Computed values

cubic Ir₇Zr [Fm-3m], neutral Ir vacancy defect (Vac_Ir) (next to 10 Ir and 2 Zr), 32-atom cell
functional: DFT (r2SCAN)
average nearest-neighbor outward relaxation at the defect site: -0.017 Å
greatest distance moved by any host atom: 0.134 Å

monoclinic Ta₄Zr₂C₅Si [Pm], neutral Ta vacancy defect (Vac_Ta) (6-fold site), 24-atom cell
functional: rVV10
DOS within ~0.4 eV of EF: 0.303 states/eV per atom

Ni3V2O8 [Cmce], Ti substituting for V, 1 in 4
functional: HISS
calculated largest Eg near the Fermi energy: 2.676 eV
calculated gap between the highest occupied and lowest unoccupied levels: 0.601 eV
net spin magnetisation per cell: 11 μB
maximum local spin moment: 1.746 μB
lab value: undoped Ni3V2O8 (Kagome staircase, Cmce): band gap 2.29 eV (single crystal, 300 K, optical absorption)

rhombohedral Zn₂RbBO₃Cl₂ [R32], substitutional Hg on the B site (Hg_B), 1 in 4
functional: DFT (PBEsol)
net spin magnetisation per cell: 1 μB
maximum local spin moment: 0.398 μB

HgSbTeI [Cm], Al substituting for Hg, 1 in 6
functional: hybrid DFT (HSE06)
calculated largest Eg near the Fermi energy: 0.368 eV
calculated gap between the highest occupied and lowest unoccupied levels: 0.000 eV

trigonal CdCuLaAs₂ [P3m1], neutral As vacancy defect (Vac_As) (4-fold site), 45-atom cell
functional: hybrid DFT (HSE06)
calculated largest Eg near the Fermi energy: 0.784 eV
calculated gap between the highest occupied and lowest unoccupied levels: 0.000 eV

rhombohedral NbKO₃ [R3m], substitutional Co on the Nb site (Co_Nb), 1 in 7
functional: DFT (PBEsol)
calculated gap between the highest occupied and lowest unoccupied levels: 0.000 eV

Ag3In4Sn [P3m1], Pb substituting for Sn, 1 in 4
functional: hybrid DFT (HSE06)
remark: doubtful: the cells may differ in a second way, such as a distortion that only some of them made, so their differences needn't come from the stated change
DOS within ~0.4 eV of EF: 0.336 states/eV per atom

A15 AlNb₃, substitutional Rh on the Al site (Rh_Al), 1 in 8
functional: MS1
DOS within ~0.4 eV of EF: 1.105 states/eV per atom

hexagonal Co₆HfSi₆ [P6/mmm]
functional: DFT (PBEsol)
DOS within ~0.4 eV of EF: 0.612 states/eV per atom
shear modulus (VRH average): 140.5 GPa
Hill-averaged Young's modulus: 348.3 GPa
elastic stiffness coefficient c11: 392.4 GPa
elastic stiffness coefficient c12: 109.9 GPa
elastic stiffness coefficient c13: 124.8 GPa

tetragonal Cu₂Ag₃ (110) surface [P4mm], 8.1 Å film
functional: hybrid DFT (HSE06)
workfunction: 4.23 eV

monoclinic Sb₂Te₂Se₃ [C2/m]
functional: HSE06+D3(BJ)
atomic volume: 28.0 Å^3/atom

cubic SnAuLa (110) surface [F-43m], 9.7 Å film
functional: DFT (r2SCAN)
remark: doubtful: the gap is so narrow that the bands may be crossed or inverted
calculated band-gap energy: 0.14 eV

orthorhombic Ta₅Si₃ [Fmmm], substitutional Au on the Ta site (Au_Ta) (site 1 of 3), 1 in 20
functional: optPBE-vdW
remark: doubtful: it includes the strain energy of another functional's geometry
energy of substitution: 2.30 eV

cubic AuFe₄Ta [F-43m]
functional: DFT (PBEsol)
DOS within ~0.4 eV of EF: 0.797 states/eV per atom
electron spin polarization in an energy window around EF: -17.04 %
maximum local spin moment: 1.667 μB

trigonal CdSr₂O₃ (10-10) surface [P-3m1], 12.3 Å film
functional: DFT (PBEsol)
E_vac − E_VBM: 3.99 eV